Task: estimate the WC result for the (110) surface of PtSn4 (Ccce) (5.6 Å film).
Answer: computed band gap 0.0 eV
Measurements on bulk PtSn4 (orthorhombic PtSn4 type, Ccce) find a band gap of 0 eV (metallic, no gap).

Q: What does PBEsol+D3(BJ) give for BiBr3 (No. 12)?
A: The computed band gap is 2.6 eV.

Task: estimate the GW (G0W0@PBEsol) result for LiH (No. 225).
Answer: computed band gap 4.7 eV

Q: What does DFT-PBE give for the (110) surface of ZrSnS4 (Imma) (10.2 Å film)?
A: The computed band gap is 1.2 eV.